Simulation summary

TlRu2O4(AsO4) (C2) was studied in r2SCAN meta-GGA, where its volume per atom equals 13.9 Å³/atom.

Within r2SCAN meta-GGA, ZrCo2Be (Fm-3m) is found to have a volume per atom of 12.7 Å³/atom.

Within r²SCAN+rVV10, tetragonal NbI<sub>4</sub>Cl (I4) is found to have a volume per atom of 38.4 Å³/atom.

Within r²SCAN+rVV10, Y2Ni2BeGe2 (I4/mmm) is found to have a volume per atom of 16.7 Å³/atom.

Within r2SCAN meta-GGA, LiAlTcO4 (Imm2) is found to have a volume per atom of 9.7 Å³/atom.

wurtzstannite CZGS was studied in r2SCAN meta-GGA, where its volume per atom equals 18.5 Å³/atom.

Within r²SCAN+rVV10, monoclinic Cd<sub>3</sub>AsI<sub>3</sub> (Pm) is found to have a volume per atom of 36.6 Å³/atom.

Cs2ZnMnF6 (P4/mmm) was studied in r²SCAN+U, where its volume per atom equals 15.6 Å³/atom.

In experiments on LiMnO2 (Pmmn), the volume is 9.24 Å³/atom (diffraction). Within r²SCAN+U+rVV10, monoclinic LiMnO<sub>2</sub> (lithium manganese oxide) (P2<sub>1</sub>/m) is found to have a volume per atom of 9.1 Å³/atom.

Within r2SCAN meta-GGA, orthorhombic Cu<sub>3</sub>VTe<sub>4</sub> (copper vanadium telluride) (Fmm2) is found to have a volume per atom of 25.4 Å³/atom.

Within r2SCAN meta-GGA, Pd2CuSn (I4/mmm) is found to have a volume per atom of 15.3 Å³/atom.

Within r2SCAN meta-GGA, tetragonal LiMnTe<sub>2</sub> (lithium manganese telluride) (I4<sub>1</sub>/amd) is found to have a volume per atom of 24.4 Å³/atom.

orthorhombic GdHgSb2 (C222_1, #20) was studied in r2SCAN meta-GGA, where its volume per atom equals 27.4 Å³/atom.

Within PBE0, trigonal NaN<sub>3</sub> (sodium nitride) (P3<sub>1</sub>21) is found to have a volume per atom of 13.9 Å³/atom.

orthorhombic TlLu<sub>2</sub>S<sub>2</sub>I<sub>3</sub> (Imm2) was studied in GGA-PBE, where its volume per atom equals 41.0 Å³/atom.

Within r2SCAN meta-GGA, monoclinic intermetallic K<sub>4</sub>PdSn<sub>4</sub> (C2/c) is found to have a volume per atom of 35.4 Å³/atom.

In the lab, AlPO4 (P3121) shows a volume of 12.89 Å³/atom (diffraction). AlPO<sub>4</sub>-34 (R-3) was studied in r2SCAN meta-GGA, where its volume per atom equals 22.8 Å³/atom.

Sr4Hf3O10 (I4/mmm) was studied in r2SCAN meta-GGA, where its volume per atom equals 14.5 Å³/atom.

Within GGA-PBE, hexagonal intermetallic LaPt<sub>2</sub>Sn (P6<sub>3</sub>/mmc) is found to have a volume per atom of 22.4 Å³/atom.

In experiments on ScCo2 (Fd-3m), the volume is 13.63 Å³/atom (diffraction). Within r2SCAN meta-GGA, C15 ScCo<sub>2</sub> (no spin) is found to have a volume per atom of 13.0 Å³/atom.

Within r2SCAN meta-GGA, monoclinic K<sub>2</sub>Be<sub>5</sub>H<sub>12</sub> (potassium beryllium hydride) (Cm) is found to have a volume per atom of 10.8 Å³/atom.

Within GGA-PBE, monoclinic Y<sub>4</sub>AsP<sub>2</sub> (P2/m) is found to have a volume per atom of 25.9 Å³/atom.

Within r²SCAN+rVV10, cubic intermetallic FrCs<sub>2</sub>Bi (Fm-3m) is found to have a volume per atom of 50.1 Å³/atom.

Within r²SCAN+rVV10, PbMgSiTe4 (I-4) is found to have a volume per atom of 32.3 Å³/atom.

Within r2SCAN meta-GGA, trigonal TlCr(SO<sub>4</sub>)<sub>2</sub> (P-3) is found to have a volume per atom of 13.9 Å³/atom.

tetragonal Sr<sub>2</sub>NiFeO<sub>6</sub> (strontium nickel iron oxide) (P4/mmm) was studied in r2SCAN meta-GGA, where its volume per atom equals 11.0 Å³/atom.

hexagonal CaP (calcium phosphide) (P-62m) was studied in HSEsol, where its volume per atom equals 23.5 Å³/atom.

When AlO(OH) (Pmn21) is measured, the volume is 7.05 Å³/atom (diffraction). orthorhombic AlO(OH) (Pmn2<sub>1</sub>) was studied in r²SCAN+U, where its volume per atom equals 7.0 Å³/atom.

Within r²SCAN+rVV10, orthorhombic intermetallic Mn<sub>2</sub>NiBe (Pmma) is found to have a volume per atom of 11.6 Å³/atom.

As measured, BiI3 (R-3) has a volume of 42.23 Å³/atom (diffraction). hexagonal BiI<sub>3</sub> (bismuth iodide) (P6<sub>3</sub>/m) was studied in GGA-PBE, where its volume per atom equals 58.2 Å³/atom.

As measured, TlI (Pm-3m) has a volume of 36.99 Å³/atom (diffraction). Within r²SCAN+rVV10, tetragonal TlI (thallium iodide) (I4<sub>1</sub>md) is found to have a volume per atom of 41.5 Å³/atom.

As measured, LuIr2 (Fd-3m) has a volume of 17.18 Å³/atom (diffraction). rhombohedral intermetallic LuIr<sub>2</sub> (R-3m) was studied in GGA-PBE, where its volume per atom equals 17.6 Å³/atom.